Computed values

* PbHgS₂ (P3m1), P = 2 GPa: GLLB-SC calculated smallest direct gap 1.869 eV
* Zr₂NbVO₈F₂ (Cm): HSE12s calculated smallest direct gap 4.970 eV
* YGe₃O₆H₃ (R3m): B3LYP calculated smallest direct gap 3.801 eV
* ZnN6 (C2), at 6 GPa: r2SCAN+D4 calculated smallest direct gap 3.094 eV
* Sr₂NI (strontium nitride iodide) (R3̄m): HSE06 calculated smallest direct gap 2.910 eV, G_H 27.00 GPa, Hill Young's modulus E_H 67.48 GPa, C11 87.41 GPa, C12 30.34 GPa, C13 21.57 GPa
* LiCa₄TaNb₂O₁₂ (I4/mmm): MN15 calculated smallest direct gap 6.094 eV
* Cd₂Ge₃O₈ (C2/m), uniaxial strain ε = +1.2% along [100]: HSE06 calculated smallest direct gap 3.594 eV
* AgGaS2 (R-3m), +2.25% shear strain between [11-20] and [1-100]: PBEsol calculated smallest direct gap 1.216 eV [measured: unstrained AgGaS2 (I-42d): band gap = 2.65 eV]
* Mg₄ZnCdO₆ (C2), +2% axial strain along [010] at fixed cross-section: LDA+U calculated smallest direct gap 2.510 eV
* BaLa₂Nb₂O₉ (I4/mmm): HSE06+D3(BJ) calculated smallest direct gap 2.887 eV, median optical excitation energy 9.111 eV
* LiBC (P63/mmc): HSE06@PBE calculated smallest direct gap 1.949 eV
* Ba₃WO₆ (tribarium tungstate) (Fm3̄m): HSE06@PBE calculated smallest direct gap 4.446 eV